- Ag2Cu7Sn2Sb [P3m1, no. 156]: WC E_form 0.1 eV per atom
- beta-ZrNCl, (0001)-plane biaxial strain: -4.5%: r2SCAN+D3(BJ) hole conductivity effective mass (directional harmonic mean) 0.779 m_0, strain energy Es 62.45 meV per atom, mean in-plane stress σ∥ (positive = tensile) -13.71 GPa
- wurtzite BN: GW (G0W0@PBE) calculated Eg 6.7 eV; vs measured: BN (hexagonal (h-BN), P63/mmc): band gap = 5.8 eV (reflection)
- TiS [P63/mmc]: GGA-PBE (remark: without LO-TO splitting) highest optical phonon frequency at Γ 343 cm^-1
- MoSe2, sheet, under an in-plane biaxial strain of +3%: r²SCAN (remark: doubtful) workfunction 5.5 eV
- Sc3AlB2N6 [Cm, no. 8]: DFT-LDA CBM effective mass 1.77 m_0
- MnPTe3 [C2/m, no. 12]: rev-vdW-DF2 lattice parameter along the a axis 7.322 angstrom, unit-cell parameter b 11.15 angstrom, c 6.861 angstrom, theoretical density 5.938 g cm⁻³, mean distance to the closest neighbouring atom 2.493 angstrom, conventional unit-cell parameter β 110.6 degrees
- PbBi2SnO6 [P4/mmm, no. 123]: DFT-LDA (remark: doubtful: it includes the strain energy of another functional's geometry) E_form -0.8 eV per atom
- FeHg3Al9Si5 [P-62m]: GGA-PBE magnetization M 0.0 μ_B/atom
- Ta4Co6RuCu [Cm, no. 8]: r²SCAN near-Fermi-level density of states (DOS, window half-width ≈ 0.4 eV) 1.022 states/eV per atom, spin polarization ratio near the Fermi energy -7.90 %, largest local magnetic moment (spin contribution) 1.589 μ_B
- CoFe [P-1, no. 2]: MEAM (force field) E − E(P21/m ordering) 11.50 meV per atom
- LuTaO4 [P-4m2]: GGA-PBE (remark: doubtful) mean distance to the closest neighbouring atom 2.062 angstrom
- proustite Ag3AsS3: r²SCAN volume 22 Å³/atom; vs measured: volume = 20.98 Å³/atom (diffraction)
- MoSSe [P-6m2], +3% uniaxial strain along [11-20]: DFT-LDA calculated Eg 0.4 eV; vs measured: MoSSe (P3m1): optical gap = 1.68 eV (film, 1 layer, photoluminescence)
- CeN [Fm-3m]: SevenNet-l3i5 (machine-learned potential) (remark: without LO-TO splitting) highest optical phonon frequency at Γ 189 cm^-1
- Zn3InAlO6 [R3m, no. 160]: r²SCAN (remark: doubtful: it includes the strain energy of another functional's geometry) E_form -1.8 eV per atom
- MgSiN2 [P3m1, no. 156], (0001)-plane biaxial strain: +1%: GW (G0W0@PBE) calculated Eg 2.6 eV; vs measured: unstrained MgSiN2 (Pna21): band gap = 5.6 eV (X-ray emission and absorption)
- zinc blende ZnS [F-43m, no. 216], (111)-plane biaxial strain: -2%: PET-OMAD-S+D3(BJ) (machine-learned potential) strain energy Es 7.601 meV per atom, mean in-plane stress σ∥ (positive = tensile) -3.346 GPa
- Mn2SSe [P-6m2], +2% uniaxial strain along [1-100]: DFT-LDA (remark: doubtful) near-Fermi-level density of states (DOS, window half-width ≈ 0.2 eV) 0.347 states/eV per atom, mean Fermi velocity ⟨vF⟩ 2.557 10⁵ m/s
- ScBP2 [P-3m1, no. 164]: r2SCAN+rVV10 E_form -0.5 eV per atom
- AlBNP [P-6m2, no. 187], (0001)-plane biaxial strain: -1.6%: PBE+D3(BJ) (remark: doubtful) total (electronic + ionic) dielectric constant 16
- VReS4, sheet, fixed WReS4 cell: GGA-PBE calculated minimum vertical band gap 1.192 eV
- Mn3SnN [Pm-3m, no. 221], fixed Mn3GaN cell: HSE (remark: doubtful: the run may have ended in a false, metastable or unconverged electronic or spin state) largest local magnetic moment (spin contribution) 0.843 μ_B; vs measured: unstrained Mn3SnN (T1 tetragonal (c/a > 1)): ordered moment = 3.5 μB (for Mn, Mn(III) site, approximate, preliminary data, neutron diffraction)
- wurtzite InSb, optimized starting from the Cmc2_1 phase: PBE+D4 (remark: doubtful) C44 15.09 GPa, Poisson's ratio νH in the Hill approximation 0.312, Vickers hardness predicted by an empirical model 2.723 GPa, polycrystalline longitudinal sound velocity 3.429 km/s, polycrystalline shear wave velocity 1.792 km/s, θD from the mean sound velocity 182.5 K; vs measured: InSb (F-43m): longitudinal speed of sound = 3.59 km/s (293 K), transverse speed of sound = 1.91 km/s (293 K); InSb (sphalerite, F-43m): Poisson's ratio = 0.27; InSb (zincblende, F-43m): Knoop hardness = 223 kgf/mm², or 2.19 GPa (300 K), Debye temperature = 200 K (from elastic constants)
- alpha-quartz SiO2, (11-20) plane strained biaxially by +3%, remaining dimensions unchanged: HSE03 calculated minimum vertical band gap 7.158 eV; vs measured: unstrained SiO2 (P42/mnm): optical gap = 8.75 eV (single crystal, 290 K, optical absorption threshold)
- GeSiCSn [P3m1, no. 156]: r2SCAN+rVV10 calculated Eg 0.0 eV
- SbCrN [P4/nmm, no. 129]: GGA-PBE E_form 0.5 eV per atom
- CaSe [Fm-3m, no. 225], fixed CaS cell: GGA-PBE total (electronic + ionic) dielectric constant 10; vs measured: unstrained CaSe (Fm-3m): static permittivity = 7.8
- Pb2TiNbO6 [P4/mmm], at 20 GPa: GGA-PBE near-Fermi-level density of states (DOS, window half-width ≈ 0.2 eV) 0.234 states/eV per atom
- antiperovskite Ca3PbO [Pm-3m]: HSE calculated Eg 0.4 eV
- HfTa2NbO8 [Imm2, no. 44], uniaxial strain ∥ [010]: -1%: GGA-PBE volume 12 Å³/atom
- Na2ClBr [R-3m, no. 166], (10-10)-plane biaxial strain: +1%: GGA-PBE calculated minimum vertical band gap 4.095 eV